In experiments on Co2CaP2 (I4/mmm), the ordered moment is 0.32 μB (collapsed tetragonal, powder, for Co, neutron diffraction). When Co₂CaP₂ (space group I4/mmm) is calculated with r2SCAN, the largest site-resolved magnetic moment is 0.74 μ_B, the saturation magnetic polarisation J_s is 0.23 T, the modulus of the electron spin polarization P(E_F) is 21 % and the energy change from FM to the most stable non-FM ordering is 4 meV per magnetic atom.